Calculated properties

Task: estimate the r²SCAN result for neutral antisite silver on the palladium sublattice (next to 12 Pd) in cubic AgPd₇ (space group No. 225) (32 atoms/cell).
Answer: avg. 1NN radial relaxation around the defect (+ outward, − inward) 0.014 angstrom and greatest distance moved by any host atom 0.014 angstrom

Task: estimate the HSE06 result for tetragonal AlPd₈(001) (space group No. 139) (7.7 Å thick film).
Answer: calculated energy band gap 0.00 eV

Task: estimate the LDA result for tetragonal NiTiZr₂(110) (space group No. 99) (4.4 Å thick film).
Answer: calculated energy band gap 0.00 eV

Task: estimate the r2SCAN+SOC result for rhombohedral RbSe₂Sm (space group No. 166).
Answer: DOS near EF (about ±0.2 eV) 1.054 states/eV per atom and maximum spin magnetic moment on a single atom 5.044 μB

Task: estimate the PET-OMAD-S (machine-learned potential) result for hexagonal AlB₁₆Ga₇ (space group No. 191).
Answer: highest Γ-point phonon frequency of the simulation cell 833.3 1/cm

Task: estimate the PBEsol result for phosphorus at the sulfur position in tetragonal CdSSeZn (space group No. 115) (1 out of 8).
Answer: calculated widest band gap in the vicinity of the Fermi level 0.875 eV and calculated occupied-unoccupied gap 0.000 eV
Experiment gives Cd0.5Zn0.5S0.5Se0.5 (wurtzite, P63mc) a band gap of 2.43 eV (film, 300 K, optical transmission).

Task: estimate the HSE06 result for aluminum at the magnesium position in tetragonal Bi₂Cs₂MgSr (space group No. 115) (1 out of 4).
Answer: calculated widest band gap in the vicinity of the Fermi level 0.709 eV and calculated occupied-unoccupied gap 0.000 eV

Task: estimate the r²SCAN result for a neutral scandium-site vacancy (site 2 of 4) in orthorhombic InN₇Sc₄Y₂ (space group No. 44) (28 atoms/cell) (remark: doubtful: the moment doesn't fit the electron count, so bands are partly filled on this k-mesh).
Answer: calculated widest band gap in the vicinity of the Fermi level 0.819 eV and calculated occupied-unoccupied gap 0.000 eV

Task: estimate the HSE06 result for monoclinic Mo₇V₅(100) (space group No. 12) (12.9 Å thick film).
Answer: work function Φ 4.65 eV

Q: What does r²SCAN give for calcium at the ytterbium position in cubic Cu₄PdYb (space group No. 216) (1 out of 4) (remark: doubtful)?
A: The lattice constant a is 6.997 angstrom, the average bond length at the dopant site (16 nearest neighbors) is 2.949 angstrom and the per-atom volume change ΔV/V0 is 0.336 %.

Task: estimate the LDA result for rhombohedral AgCu₂Ni(11-20) (space group No. 166) (3.9 Å thick film) (remark: doubtful: it includes the strain energy of another functional's geometry).
Answer: γ_surf 2.24 J m-2

Q: What does PBEsol give for tetragonal GeNi₆Te₂(100) (space group No. 107) (3.7 Å thick film)?
A: The DOS near EF (about ±0.2 eV) is 1.170 states/eV per atom.